Benchmark for ZrOsP (P-62m)

### Lattice constant c
| source | value | notes |
|---|---|---|
| lab | 3.842 Å | powder X-ray diffraction |
| r2SCAN | 3.86 Å | calculated |

### Superconducting temperature
| source | value | notes |
|---|---|---|
| lab | 7.4 K | C22 (Fe2P type) |
| lab | 7.44 K | Fe2P type |
| isotropic Eliashberg theory in PBEsol | 18.1 K | calculated |
| anisotropic Eliashberg theory in PBEsol | 17.4 K | calculated |

### Band gap
| source | value | notes |
|---|---|---|
| lab | 0 eV | C22 (Fe2P type), a metal, no gap |
| r2SCAN+rVV10 | 0.00 eV | calculated |
| PBEsol | 0.00 eV | calculated |
| r2SCAN | 0.00 eV | calculated |